CuRu₃Y₂ [R3̄m]; DFT (LDA); D(E) averaged from about 0.2 eV below to about 0.2 eV above EF: 1.005 states/eV per atom
Te₄AsP₃Se₂ [Cm]; rVV10 (remark: without LO-TO splitting); highest phonon wavenumber at q = 0 (without LO–TO splitting): 281 1/cm
Ni₃Co [R3̄m], under biaxial strain of +2.4% in the (0001) plane; DFT-r2SCAN; D(E) averaged from about 0.2 eV below to about 0.2 eV above EF: 1.155 states/eV per atom; Fermi velocity averaged over the Fermi surface: 3.203 10⁵ m/s; DOS spin polarization near EF: -75.62 %; maximum atom-resolved spin moment: 1.976 μB; E_strained − E_unstrained: 17.70 meV per atom; average in-plane stress (tensile positive): 10.18 GPa [expt.: unstrained Ni3Co (alloy, Fm-3m): ordered moment = 1.9 μB (for Co, neutron diffuse scattering)]
Nb₂TiSrO₈ [C2/m]; DFT-PBEsol; lowest ω_opt(Γ) (< 0 if imaginary): 59.98 1/cm; ⟨ε∞⟩: 4.166; mean long-wavelength refractive index: 2.041
CuKS [P6₃/mmc]; MACE-MPA-0 (machine-learned potential) (remark: without LO-TO splitting); highest phonon wavenumber at q = 0 (without LO–TO splitting): 224 1/cm
Heusler Co₂MnGe, [111] axis strained uniaxially by +1.6%; LAK; net magnetic moment μ: 1.28 μ_B/atom [expt.: unstrained Co2MnGe (L21, Fm-3m): saturation moment per atom = 1.28 μB (spontaneous magnetisation at 4.2 or 5 K)]
Sn₃FeMn₂ [Cmmm]; DFT-HSE06 (remark: doubtful); formation enthalpy: -0.01 eV per atom
Al2AsSb [R3m]; PET-OMAD-S (machine-learned potential); average volume per atom: 25.9 Å3/atom
GaS [R-3m], -1% uniaxial strain along [11-20]; rev-vdW-DF2; computed bandgap energy: 1.40 eV [expt.: GaS (3-layer polytype, R-3m): band gap = 2.55 eV (film, room-temperature photoluminescence)]
ZnCa₂F₆ [P3̄m1]; AFQMC; cohesive energy: 4.646 eV per atom
Li₃BrICl [Cc], under biaxial strain of -1.5% in the (100) plane; WC; computed bandgap energy: 4.28 eV
Li2MgGeTe4 [I-4]; PET-MAD-S 1.6 (machine-learned potential); arithmetic mean of the Voigt and Reuss shear moduli: 10.98 GPa; Hill-averaged Young's modulus: 28.84 GPa; stiffness matrix element C11: 33.91 GPa; stiffness matrix element C12: 19.92 GPa; stiffness matrix element C13: 22.08 GPa; stiffness matrix element C33: 36.80 GPa